Calculated properties

With PBEsol+DMFT, we obtain for BaRhSO6 [P312] a maximum long-time d-shell magnetic moment in the paramagnetic phase of 0.781 μ_B and a largest instantaneous d-electron local moment of 1.404 μ_B.
Calculations on LaGdO3 [P2/c] with PBEsol yield a magnetic moment per atom of 1.4 μ_B/atom.
With HSE06, we obtain for tetragonal LiAgCrO₄ [I4̄] (+3.6% uniaxial deformation along [001]) a calculated bandgap of 3.3 eV.
With OFR2, we obtain for Al7P2Bi3Sb2 [Cm] a direction-averaged hole mass mh (harmonic mean) of 0.251 m0.
Calculations on Sr2GeO2Te2 [C2/m] (at 1.5 GPa) with HSE06 yield a longest center-to-vertex distance in the Sr coordination polyhedron of 2.559 Å and a ΔV/V0 of -3.053 %.
Calculations on orthorhombic Au₇Ni₂In₂ [Immm] with MACE-MPA-0 (machine-learned potential) yield a Voigt–Reuss–Hill shear modulus of 22.54 GPa, a Young's modulus E in the Hill approximation of 63.35 GPa, an isotropic Poisson ratio (VRH) of 0.406, a polycrystalline longitudinal sound velocity of 3.144 km/s, a transverse wave speed cT in a polycrystalline solid of 1.253 km/s and a Debye temperature derived from elastic moduli of 160.8 K.
With PBEsol+SOC, we obtain for tetragonal Mo₂Ag₂CoAl₃ [P4mm] an electronic density of states near the Fermi level (within about 0.2 eV) of 0.689 states/eV per atom, a highest spin moment of any atom of 1.456 μ_B and a maximum absolute site-resolved orbital moment m_orb of 0.082 μ_B.
Calculations on MgHfZn [P4/nmm] with HSE06 yield an electronic density of states near the Fermi level (within about 0.2 eV) of 0.460 states/eV per atom.
Calculations on orthorhombic KLaTi₂O₆ [Amm2] with PBEsol yield a crystal density of 5.207 g/cc, a mean distance to the closest neighbouring atom of 2.087 Å, a unit-cell parameter a of 7.805 Å, a lattice parameter b of 5.497 Å, a cell parameter along the c axis of 5.497 Å and a mean distance d_avg of the 12 nearest atoms from the K site of 2.832 Å.
With PET-OMAD-S (machine-learned potential), we obtain for monoclinic AuSbS [C2/m] (remark: without LO-TO splitting) a highest Γ-point phonon frequency of 258 1/cm.
Calculations on orthorhombic CN₆O [Pnma] with rev-vdW-DF2 (remark: doubtful) yield a me* of 3.17 m0.
Calculations on α-trizinc diphosphide (pressure: 5 GPa) with PBEsol yield a V/N of 17 Å^3/atom. Measurements on Zn3P2 (P42/nmc) at ambient pressure find a volume of 18.59 Å³/atom (diffraction).